Computed values

compound	symmetry	case	functional	remark	result	experiment
LaRu2Zn2C	#123	-	hybrid DFT (HSE06)	-	bulk modulus 156 GPa	-
Zr6MoWN12	#8	-	DFT (r2SCAN)	-	volume 12.5 Å³ per atom	-
SnGe3Se4	#47	-	PET-MAD-S 1.6 (machine-learned potential)	-	energy of formation -0.19 eV per atom	-
EuIn2	#74	lattice fixed to that of EuCd2	DFT (PBEsol)	-	bulk modulus 58 GPa	-
Ag3CuBr8	#166	under 2 GPa	GFN1-xTB (tight binding)	-	volume 24.7 Å³ per atom	-
CuPS3	P42/mnm	at 1 GPa	N12-SX	-	calculated smallest direct gap 2.494 eV	CuPS3 (P42/mnm) at ambient pressure: band gap = 2.2 eV (298 K, UV-vis diffuse reflectance)
Ba2TiSnS6	#99	(001) in-plane biaxial strain of -2.4%	LDA+SOC	-	density of states within about 0.2 eV of the Fermi level 0.294 states/eV per atom	-
Ag8In2Sb	#12	-	DFT (r2SCAN)	-	mean distance from the In site to its 8 nearest neighbours 2.894 Å	-
TiRuCoAl	#47	-	hybrid DFT (HSE06)	-	bulk modulus 222 GPa	-
Mg4InSe5	#139	-	PET-OMAD-S (machine-learned potential)	-	energy of formation -1.08 eV per atom	-
tetragonal trizinc diphosphide	-	ε = +2.4% along [001], all other strain components zero	PET-OMat-S+D3(BJ) (machine-learned potential)	-	energy relative to the unstrained cell 3.413 meV/atom; uniaxial stress, positive in tension 2.500 GPa	-
rock-salt InAs	Fm-3m	-	hybrid DFT (HSE06)	without LO-TO splitting	top optical phonon 108 cm⁻¹	InAs (F-43m): highest zone-centre phonon = 221.8 cm⁻¹ (polycrystal, 295 K, micro-Raman)
SrMgAg2In2	P-3m1	+0.5% biaxial strain in the (0001) plane	hybrid DFT (HSE06)	-	density of states within about 0.2 eV of the Fermi level 0.373 states/eV per atom; energy relative to the unstrained cell 0.506 meV/atom; mean in-plane stress, positive in tension 0.625 GPa	-
AgInTeSe	C2	-	HSE03	-	calculated band gap 0.80 eV	-
La2TaNbO8	#5	-	DFT (LDA)	doubtful: it includes the strain energy of another functional's geometry	energy of formation -3.58 eV per atom	-
TlCaSbCl6	#149	-	hybrid DFT (HSE06)	-	mean electron mass 1.15 electron masses	-